We ran DFT-r2SCAN on BiSc₂NaO₆ in R3 and found that its calculated band gap is 2.3 eV.

We ran SCAN0 on SrAgSCl in P4/nmm and found that its calculated band gap is 3.2 eV.

When Cd₃Be₂STe₄ in Imm2 (at a pressure of 2 GPa) is calculated with DFT-PBEsol, the calculated band gap is 1.0 eV.

We ran GW (G0W0 from r2SCAN) on ordered BeSn₀.₅Si₀.₅As₂ in I4̄ (biaxial ε_∥ = -0.8%, (110) plane) and found that its calculated band gap is 1.3 eV.

When ordered CaHg₀.₅Zn₀.₅Se₂ in R3m (constrained to the Ca₂HgZnS₄ lattice) is calculated with GW (G0W0 from HSE06), the calculated band gap is 2.1 eV.

We ran DFT (LDA) on Zn₃V₂Nb in C2/m (constrained to the NbV₂Al₃ lattice) and found that its calculated band gap is 0.0 eV.

Experiment gives unstrained CdSiO3 (P21/c) a band gap of 5.1 eV (powder, 10 K, synchrotron UV-VUV luminescence excitation edge). We ran RS-DDH on CdSiO₃ in Ibam (constrained to the ZnSiO₃ lattice) and found that its calculated band gap is 5.6 eV.

We ran HSE06+D3(BJ) on CaSb₂S₄ in R3̄m and found that its calculated band gap is 1.3 eV.

In the lab, BN (F-43m) shows a band gap of 6.2 eV (cubic, indirect). We ran AM05 on BN in F4̄3m and found that its calculated band gap is 4.3 eV.

When TiTaGaC in P-3m1 is calculated with PBEsol+DMFT, the calculated band gap is 0.0 eV.

In experiments on unstrained V2ZnO6 (C2/m), the band gap is 2.09 eV (powder, diffuse reflectance). When V₂ZnO₆ in C2 (biaxial ε_∥ = -0.75%, (100) plane) is calculated with DFT-HSE06, the calculated band gap is 4.1 eV.

When Fr2CsK3I6 in C2/m is calculated with DFT-HSE06, the calculated band gap is 4.7 eV.

When CoIrPt4 in C2/m is calculated with SOGGA11, the calculated band gap is 0.0 eV.

We ran DFT-HSE06 on Zn₃Ba₂Si in P6̄m2 and found that its calculated band gap is 0.0 eV.

Experimentally, unstrained MgSe (zinc blende, F-43m) has a band gap of 4.05 eV (300 K). We ran DFT-HSE06 on zincblende MgSe (biaxial ε_∥ = -0.8%, (001) plane) and found that its calculated band gap is 3.7 eV.

When Mg3Ca in Pm-3m (on the lattice of Mg3Y) is calculated with DFT-HSE06, the calculated band gap is 0.0 eV.